- GeF4 [I-43m], at 6 GPa: r2SCAN+D3(BJ) computed min. direct gap 6.363 eV
- InB3N4 [P-43m], at 3 GPa: GFN1-xTB (tight binding) computed min. direct gap 4.017 eV
- Ca$_3$SSe$_2$ [#164]: mTASK computed min. direct gap 4.768 eV
- AgAlO$_2$ [#33]: DFT-LDA computed min. direct gap 0.890 eV
- LiYSe2 [P4/mmm]: GW (G₀W₀@r2SCAN) computed min. direct gap 1.427 eV
- InGa2AlO6 [R-3], at 5 GPa: DFT-LDA computed min. direct gap 2.917 eV
- Al$_6$P$_5$As [#21]: DFT-LDA computed min. direct gap 1.454 eV
- Mg$_2$HfS$_3$O [#8]: HSE06 hybrid DFT computed min. direct gap 3.448 eV, hole conductivity effective mass (directional harmonic mean) 0.630 m₀, G$_{VRH}$ 24.64 GPa, modulus of elasticity (Hill average) 61.19 GPa, ν$_{VRH}$ 0.242, aggregate compressional wave velocity V$_P$ 4.363 km/s
- HfSn$_2$GeO$_8$ [#35]: DFT-LDA computed min. direct gap 1.798 eV
- Bi$_2$S$_3$ [#11]: HSE06 hybrid DFT (remark: doubtful: it relaxed to a cell whose proportions differ from the given one's by over 8%) computed min. direct gap 2.162 eV [experimental value: Bi2S3 (Pnma): smallest direct gap 1.7 eV (electrodeposited film)]
- ordered GaAs$_{0.625}$Sb$_{0.375}$ [#160], keeping the Al$_8$As$_5$Sb$_3$ lattice: HISS computed min. direct gap 0.395 eV
- ordered Mg$_{0.5}$Cd$_{0.5}$SiP$_2$ [#82], biaxial ε$_∥$ = -1.2%, (001) plane: HSE06 hybrid DFT computed min. direct gap 2.235 eV, strain energy 1.949 meV per atom, mean in-plane stress (negative in compression) -1.256 GPa
- ordered In$_{0.5}$Ga$_{0.375}$Al$_{0.125}$P [#115]: HSE06 hybrid DFT computed min. direct gap 1.948 eV
- Bi3SbO2S4 [Cm]: WC computed min. direct gap 1.432 eV
- ordered AlP$_{0.5}$As$_{0.5}$ [#115]: HSE06 hybrid DFT computed min. direct gap 2.145 eV
- tetragonal ZrOS: LAK computed min. direct gap 1.510 eV
- Hf3GeO8 [Pmmm]: r2SCANh computed min. direct gap 3.076 eV
- Sn$_3$MgO$_4$ [#38], under +3% shear between [010] and [100]: DD-RSH-CAM computed min. direct gap 3.362 eV
- ordered In$_{0.5}$Ga$_{0.5}$N [#160]: HSE06 hybrid DFT computed min. direct gap 1.183 eV [experimental value: In0.5Ga0.5N (alloy, wurtzite, P63mc): band gap 1.75 eV (film, 295 K, optical absorption)]
- AuAlS$_2$ [#166]: r2SCAN+rVV10 computed min. direct gap 2.422 eV
- In$_2$Al$_4$AsSb$_5$ [#156], keeping the Ga$_2$Al$_4$AsSb$_5$ lattice: HSE06 hybrid DFT computed min. direct gap 0.576 eV
- Al$_7$P$_5$As$_2$ [#160]: HSE06 hybrid DFT computed min. direct gap 2.967 eV
- cubic Rb2LiSbCl6 [Fm-3m], on the lattice of Rb2LiAlCl6: GW (G₀W₀@r2SCAN) computed min. direct gap 5.269 eV
- Al$_2$BP$_3$ [#156], 3 GPa: TASK computed min. direct gap 2.019 eV